Cs2Ir5O10 [Amm2] by DFT (r2SCAN) -> volume 17.4 Å³ per atom
MgMnO3 [C2/m] by hybrid DFT (HSE06) -> volume 10.4 Å³ per atom
Cd2Hf3O8 [C2/m] by DFT (r2SCAN) -> volume 13.9 Å³ per atom
In12Sn3Zr5 [I4/m] by DFT (r2SCAN) -> volume 22.4 Å³ per atom
Ac2AsSb [P6_3/mmc] by r2SCAN+rVV10 -> volume 36.3 Å³ per atom
Al4Sb2SeTe2 [Cc] by r2SCAN+rVV10 -> volume 29.6 Å³ per atom
BiO2Y2 [I4/mmm] by r2SCAN+rVV10 -> volume 19.9 Å³ per atom
KLaBiSb3O11 [P23] by r2SCAN+U -> volume 13.2 Å³ per atom
RuO4 [I-43m] by DFT-PBEsol -> volume 19.6 Å³ per atom
CoMn [P4mm] by DFT (r2SCAN) -> volume 12.2 Å³ per atom
HRu8Si6Zn2 [Pm], treated as non-magnetic by DFT (r2SCAN) -> volume 12.0 Å³ per atom
Zr18SnAs9Te17 [P3m1] by DFT (r2SCAN) -> volume 27.4 Å³ per atom
SnSe2 (tin(IV) selenide) [P-1] by r2SCAN+rVV10 -> volume 26.6 Å³ per atom [measured: SnSe2 (P-3m1): volume = 25.64 Å³/atom (diffraction)]
Er2O2S (erbium oxysulphide) [P-3m1] by DFT (r2SCAN) -> volume 15.8 Å³ per atom
CuZn7Al7SnP8S8 [R3m] by r2SCANh -> volume 20.2 Å³ per atom
Na3O6Re [I4/mcm] by DFT (r2SCAN) -> volume 14.3 Å³ per atom
Mg2Mo3N8Ta2 [Cmc2_1] by DFT-PBEsol -> volume 10.2 Å³ per atom
Ni8Al7Sn2 [P-3m1] by DFT (r2SCAN) -> volume 13.1 Å³ per atom
Al5BeCu4LiMg9Te20 [I-4] by r2SCAN+rVV10 -> volume 29.7 Å³ per atom
CdI2-type manganese(IV) oxide by r2SCAN+rVV10 -> volume 10.4 Å³ per atom [measured: MnO2 (P42/mnm): volume = 9.26 Å³/atom (diffraction)]
BrI2LiSc2 [I4/mmm] by r2SCAN+rVV10 -> volume 26.2 Å³ per atom
BeSiAs2 [Pca21] by r2SCAN+rVV10 -> volume 18.8 Å³ per atom
CNi36Ti12 [P4mm], treated as non-magnetic by DFT (r2SCAN) -> volume 11.3 Å³ per atom
RbSc2Te2Th [P4/mmm] by DFT (r2SCAN) -> volume 29.5 Å³ per atom